DFT results

Q: What does PBEsol+DMFT give for Ga₂Ni₄AgCo (I4/mmm)?
A: The computed energy gap is 0.00 eV.

Task: estimate the DFT-PBEsol result for Rb2KRhF6 (Fm-3m).
Answer: computed energy gap 2.13 eV

Q: What does DFT-HSE06 give for PbBa₂O₄ (Pbam)?
A: The computed energy gap is 2.64 eV.
As measured, PbBa2O4 (tetragonal, I4/mmm) has a band gap of 1.7 eV (powder).

Task: estimate the evGW@r2SCAN result for YHBrI (P6₃mc) (at p = 1 GPa).
Answer: computed energy gap 5.36 eV

Q: What does DFT-r2SCAN give for In₅PBi₂Sb₂ (R3m)?
A: The computed energy gap is 0.00 eV.

Task: estimate the DFT-HSE06 result for Bi₅Ga₄In (I-4m2).
Answer: computed energy gap 0.00 eV

Task: estimate the SG4 result for SrZrF6 (Fm-3m).
Answer: computed energy gap 7.10 eV

Q: What does HISS give for Ga₂ScLa (P4/mmm) (uniaxially strained by +1% along [001], zero transverse strain)?
A: The computed energy gap is 0.00 eV.

Task: estimate the rev-vdW-DF2 result for Sr2Pt2InSi (P4mm).
Answer: computed energy gap 0.00 eV

Q: What does rev-vdW-DF2 give for Pb₅SnPt₆ (R32)?
A: The computed energy gap is 0.00 eV.

Q: What does r2SCANh give for Ca₂Si (Fm-3m)?
A: The computed energy gap is 1.17 eV.
When Ca2Si (Pnma) is measured, the band gap is 0.9 eV (298 K).

Task: estimate the r2SCAN+SOC result for Zn₂PtSr (R-3m) (cell parameters taken from SrPtAl₂).
Answer: computed energy gap 0.00 eV

Q: What does DFT-PBEsol give for AuAgBa₂O₄ (C2/m)?
A: The computed energy gap is 1.01 eV.

Task: estimate the DFT-r2SCAN result for SnCrO₄ (Cmmm).
Answer: computed energy gap 0.00 eV

Task: estimate the DFT-PBEsol result for Sc₂SiAl (Pmma).
Answer: computed energy gap 0.00 eV

Q: What does vdW-DF-C09 give for LaLuC₂ (R-3m) (cell parameters taken from LuLaO₂)?
A: The computed energy gap is 0.00 eV.